First-principles data

[r2SCAN+D4] silyl chloride in Cmc21, No. 36: theoretical min. direct gap = 6.06 eV
[r2SCAN+U] BeV4O8 in F-43m, No. 216: theoretical min. direct gap = 0.58 eV
[r2SCAN+rVV10] CdPtCl6 in R3: theoretical min. direct gap = 2.29 eV
[r2SCAN meta-GGA] CaVHO2 in I4/mcm, No. 140: theoretical min. direct gap = 0.62 eV
[r2SCAN+rVV10] Ca3AsN in Pnma, No. 62: theoretical min. direct gap = 1.21 eV
[r2SCAN meta-GGA] lead(II) metavanadate in Cc, No. 9, spin polarisation off: theoretical min. direct gap = 2.60 eV [measured: PbV2O6 (Pnma): band gap = 2.6 eV]
[HSE06 hybrid DFT] mercury indium selenide in Fd-3m, No. 227: theoretical min. direct gap = 0.64 eV [measured: HgIn2Se4 (I-4): band gap = 1.58 eV (experimental column of Table 2)]
[DFT (PBE)] CdI2 in P-3m1: theoretical min. direct gap = 2.55 eV [measured: CdI2 (P63mc): smallest direct gap = 3.8 eV (at an unstated temperature, by optical reflectivity, on a single crystal)]
[r2SCAN meta-GGA] RbLi2YF6 in Pmma, No. 51: theoretical min. direct gap = 6.59 eV
[HSE06 hybrid DFT] KFeO2 in I-42d: theoretical min. direct gap = 4.74 eV, density ρ = 3.31 g/cc
[r2SCAN+rVV10] K3BiF6 in P21/c, No. 14: theoretical min. direct gap = 5.42 eV
[HSE06 hybrid DFT] KCO2F in P-421m: theoretical min. direct gap = 7.89 eV
[r2SCAN meta-GGA] CaTi6O13 in P-1, No. 2: theoretical min. direct gap = 3.17 eV
[HSE06 hybrid DFT] PbBi4Te7 in P-3m1, No. 164: theoretical min. direct gap = 0.74 eV [measured: band gap = 0.2 eV]
[HSE06 hybrid DFT] disodium tetrafluoroberyllate in P-3m1, No. 164: theoretical min. direct gap = 8.82 eV
[HSE06 hybrid DFT] BaMgSbF in P4/nmm, No. 129: theoretical min. direct gap = 1.75 eV
[HSEsol] Zn2SiSe4 in I-42m, No. 121: theoretical min. direct gap = 3.24 eV, density ρ = 4.82 g/cc, energy above the lowest-energy combination of other phases = 13 meV atom⁻¹
[HSE06 hybrid DFT] mercury diiodide in C2/m, No. 12: theoretical min. direct gap = 2.94 eV [measured: HgI2 (P42/nmc): band gap = 2.13 eV (300 K)]
[HSE06 hybrid DFT] Er2Si2O7 in P21/c (remark: 4f levels left out): theoretical min. direct gap = 6.77 eV
[r2SCAN meta-GGA] NaCoSi2O6 in P43212: theoretical min. direct gap = 0.87 eV
[HSE06 hybrid DFT] LiMg4GaO6 in P3112, No. 151: theoretical min. direct gap = 6.10 eV, density ρ = 4.12 g/cc
[HSE06 hybrid DFT] calcium fluosilicate in R-3, No. 148: theoretical min. direct gap = 9.72 eV, density ρ = 2.50 g/cc, energy above the lowest-energy combination of other phases = -68 meV atom⁻¹ [measured: CaSiF6 (tetragonal): density = 2.662 g/cm³]
[r2SCAN meta-GGA] Li3Ag2F10 in Cmm2, No. 35: theoretical min. direct gap = 0.58 eV
[r2SCANh] RbLiHfO3 in Cmcm, No. 63: theoretical min. direct gap = 5.84 eV, density ρ = 6.26 g/cc, energy above the lowest-energy combination of other phases = 15 meV atom⁻¹
[HSE06 hybrid DFT] HgHI in P4/nmm: theoretical min. direct gap = 3.95 eV
[HSE06 hybrid DFT] WMoTe4 in P-6m2, No. 187: theoretical min. direct gap = 1.24 eV
[r2SCANh] BeClF in Cmc21, No. 36: theoretical min. direct gap = 8.52 eV, density ρ = 2.04 g/cc, energy above the lowest-energy combination of other phases = -1 meV atom⁻¹
[HSE06 hybrid DFT] Pb2InO3Br in P2221, No. 17: theoretical min. direct gap = 2.68 eV
[HSEsol] NaAlSiS4 in I-4, No. 82: theoretical min. direct gap = 5.10 eV, density ρ = 2.11 g/cc, energy above the lowest-energy combination of other phases = 27 meV atom⁻¹
[r2SCAN meta-GGA] NaRhSe2 in P-3m1: theoretical min. direct gap = 1.08 eV
[r2SCAN meta-GGA] NaInF4 in P1, No. 1: theoretical min. direct gap = 4.77 eV
[HSE06 hybrid DFT] CaSnN2 in I41/amd, No. 141: theoretical min. direct gap = 2.20 eV [measured: CaSnN2 (R-3m): band gap = 2.3 eV (UV-vis diffuse reflectance)]